Simulation summary

PET-OMAD-S (machine-learned potential) predicts that Li4Cl3Br (Cmmm) (-2% uniaxial strain along [100]) has an energy relative to the unstrained cell of 1.226 meV/atom and a uniaxial stress, positive in tension of -1.170 GPa.
SevenNet-l3i5 (machine-learned potential) predicts that Co₃Cu₃Al₂ (R3̄m) (remark: without LO-TO splitting) has a top optical phonon of 326 cm-1.
DFT (PBE) predicts that PtNi (Pmmn) has a net moment of 0.55 μB/atom. Experiment gives PtNi (disordered, Fm-3m) a saturation moment per atom of 0.25 μB (disordered, vibrating sample magnetometer).
DFT (PBEsol) gives LaYAl2O6 (P4/mmm) (remark: without LO-TO splitting) a top optical phonon of 795 cm-1.
DFT (LDA) predicts that HCrO₂ (I4/m) has a volume of 9.2 Å³/atom. Experiment gives HCrO2 (Pmn21) a volume of 7.82 Å³/atom (diffraction).
DFT (LDA) predicts that Sc2YN3 (P-3m1) has an energy of formation of -2.28 eV/atom.
DFT (r2SCAN) gives Zr₅CrN₆ (Pmmm) (remark: doubtful: it includes the strain energy of another functional's geometry) an energy of formation of -1.76 eV/atom.
DFT (PBEsol) predicts that Cd2AsCl (R3m) (-1.2% biaxial strain in the (0001) plane) has a volume of 28.4 Å³/atom.
rSCAN predicts that L10 NiZn (P4/mmm) (ε_biax = -2.4% in the (001) plane, all other strains zero) has a density of states within about 0.2 eV of the Fermi level of 0.278 states/eV per atom and a mean Fermi velocity of 8.136 10⁵ m/s.
DFT (PBEsol) predicts that HfSnSi2O8 (P2) (remark: doubtful: it includes the strain energy of another functional's geometry) has an energy of formation of -2.51 eV/atom.
MACE-MPA-0 (machine-learned potential) gives LuSc₂N₃ (Immm) (+2.4% uniaxial deformation along [001], cell otherwise fixed) a lowest optical phonon at the zone centre (negative if imaginary) of 160.6 cm⁻¹.
PBEsol+D3(BJ) gives AsGaSe₂Te (R3m) a volume of 22.1 Å³/atom.